First-principles data

Bi2Sb2Te3 (R-3m, No. 166)
functional: GGA-PBEsol
atomic volume: 32.3 Å3/atom

TiRu4Ge3 (Pmmm, No. 47)
functional: MACE-MPA-0 (machine-learned potential)
atomic volume: 13.9 Å3/atom

CdS (cadmium(II) sulfide) (Cm, No. 8)
functional: SevenNet-l3i5 (machine-learned potential)
atomic volume: 26.2 Å3/atom
observed: CdS (F-43m): volume 24.81 Å³/atom (diffraction)

ordered PbSi0.5Ge0.5O3 (Fm-3m, No. 225)
functional: r²SCAN
atomic volume: 10.8 Å3/atom

FeCoRu2Ga4 (I4mm)
functional: r²SCAN
remark: doubtful
atomic volume: 12.9 Å3/atom

AgVO3 (silver metavanadate) (Im-3, No. 204)
functional: GGA-PBEsol
atomic volume: 10.2 Å3/atom
observed: AgVO3 (C2/c): volume 14.08 Å³/atom (diffraction)

La3IrNi2Zn3 (P-62m, No. 189)
functional: r²SCAN
atomic volume: 20.2 Å3/atom

Y2ZrN3 (P-3m1, No. 164)
functional: PET-OMat-S (machine-learned potential)
atomic volume: 13.7 Å3/atom